{"compound": "orthorhombic MnPd₂Au₃Ni₆", "space_group": "Pmm2", "method": "r²SCAN", "magnetic moment [μB per atom]": 0.7}
{"compound": "CoAg", "space_group": "P3m1", "system": "(11-20) surface, 8.1 Å film", "method": "HSE06", "remark": "doubtful: the cells may be in different spin or electronic states, so their differences needn't come from the stated change", "magnetic moment [μB per atom]": 1.0}
{"compound": "CoPt3", "space_group": "I4/mmm", "system": "(100) surface, 7.6 Å film", "method": "WC", "magnetic moment [μB per atom]": 0.7}
{"compound": "orthorhombic Co₄Ru₂NiPdCu₆", "space_group": "Amm2", "method": "r²SCAN+rVV10", "magnetic moment [μB per atom]": 0.6}
{"compound": "TaPd2Zn", "system": "(110) film, about 8 Å thick, with Co for the outermost Pd", "method": "PBEsol", "magnetic moment [μB per atom]": 0.1}
{"compound": "WTi2O6", "space_group": "P-31m", "system": "(10-10) surface, 12.9 Å film", "method": "HSEsol", "magnetic moment [μB per atom]": 0.2}
{"compound": "tetragonal Pu₂Rh₂In (100)", "space_group": "P4/mbm", "system": "film thickness 11.1 Å", "method": "r²SCAN", "magnetic moment [μB per atom]": 2.1}
{"compound": "rhombohedral Ru₂Co₃Ni₂ (11-20)", "space_group": "R3m", "system": "film thickness 3.8 Å", "method": "r²SCAN", "magnetic moment [μB per atom]": 1.5}
{"compound": "orthorhombic MoBiO₄ (010)", "space_group": "Pnc2", "system": "film thickness 8.1 Å", "method": "LDA", "magnetic moment [μB per atom]": 0.2}
{"compound": "tetragonal Fe₃Co₂Pd (110)", "space_group": "P4/mmm", "system": "film thickness 7.7 Å", "method": "PBEsol", "magnetic moment [μB per atom]": 2.0}
{"compound": "UAl3", "space_group": "Pm-3m", "system": "(111) surface, 9.7 Å film", "method": "LDA (VWN)", "remark": "not the ground state", "magnetic moment [μB per atom]": 0.5}
{"compound": "orthorhombic Mn₂Co₃Si (010)", "space_group": "Cmmm", "system": "film thickness 6.0 Å", "method": "HISS", "magnetic moment [μB per atom]": 2.1}
{"compound": "L21 Co₂FeSi", "method": "OFR2", "magnetic moment [μB per atom]": 1.4, "measured": "saturation moment per atom = 1.48 μB (1.8 K, SQUID magnetometry)"}
{"compound": "tetragonal Fe₅Pt₂PdNi₂ (110)", "space_group": "P4/mmm", "system": "film thickness 7.4 Å", "method": "HSE06", "magnetic moment [μB per atom]": 1.9}
{"compound": "rhombohedral FeCo₅Pd (11-20)", "space_group": "R3m", "system": "film thickness 3.8 Å", "method": "r²SCAN", "magnetic moment [μB per atom]": 1.9}
{"compound": "tetragonal Sc₅MnCu₄ (110)", "space_group": "P4/mmm", "system": "film thickness 9.0 Å", "method": "r²SCAN", "magnetic moment [μB per atom]": 0.3}
{"compound": "hexagonal Ti₂CuAl₃ (10-10)", "space_group": "P6₃/mmc", "system": "film thickness 4.4 Å", "method": "r²SCAN", "magnetic moment [μB per atom]": 0.4}
{"compound": "tetragonal MnGaAl₂ (100)", "space_group": "I4/mmm", "system": "film thickness 3.7 Å", "method": "PBEsol", "magnetic moment [μB per atom]": 0.2}
{"compound": "MnTe", "space_group": "F-43m", "method": "revTPSS", "magnetic moment [μB per atom]": 2.5}
{"compound": "monoclinic Co₂Pt (100)", "space_group": "C2/m", "system": "film thickness 7.7 Å", "method": "HSEsol", "magnetic moment [μB per atom]": 1.6}
{"compound": "Co2Ag2Cu", "space_group": "C2/m", "system": "(001) surface, 16.6 Å film", "method": "HSE06", "magnetic moment [μB per atom]": 0.8}
{"compound": "rhombohedral PdNiCu₂ (11-20)", "space_group": "R-3m", "system": "film thickness 7.8 Å", "method": "HSEsol", "magnetic moment [μB per atom]": 0.2}
{"compound": "tetragonal Pd₂Ni (100)", "space_group": "I4/mmm", "system": "film thickness 6.8 Å", "method": "r²SCAN", "magnetic moment [μB per atom]": 0.6}
{"compound": "cubic Rh₂NiGe", "space_group": "Fm-3m", "method": "r²SCAN", "magnetic moment [μB per atom]": 0.3, "measured": "saturation moment per atom = 0.1425 μB (4.2 K, magnetization)"}
{"compound": "Ti2FeIr", "space_group": "Fm-3m", "system": "(110) surface, 4.3 Å film", "method": "rMS-RPBEl", "remark": "doubtful", "magnetic moment [μB per atom]": 0.1}
{"compound": "hexagonal PdNi₅ (10-10)", "space_group": "P-62m", "system": "film thickness 7.5 Å", "method": "HSE12s", "magnetic moment [μB per atom]": 0.9}
{"compound": "VSnPt2Se8", "space_group": "C2/m", "system": "sheet, 1 layer", "method": "rVV10", "magnetic moment [μB per atom]": 0.1}
{"compound": "tetragonal HoTiGe (100)", "space_group": "P4/nmm", "system": "film thickness 4.0 Å", "method": "PBEsol", "magnetic moment [μB per atom]": 1.5}
{"compound": "TaCoAl2", "space_group": "P4/mmm", "system": "(110) surface, 6.0 Å film", "method": "HSE06", "magnetic moment [μB per atom]": 0.5}
{"compound": "orthorhombic Cs₂KMoBr₃Cl₃", "space_group": "Fmm2", "method": "LDA", "magnetic moment [μB per atom]": 0.3}
{"compound": "monoclinic Fe₃Co₂Ni₃B₄", "space_group": "Cm", "method": "optPBE-vdW", "magnetic moment [μB per atom]": 0.6}
{"compound": "orthorhombic WCoRh", "space_group": "Imm2", "method": "r²SCAN+rVV10", "magnetic moment [μB per atom]": 0.5}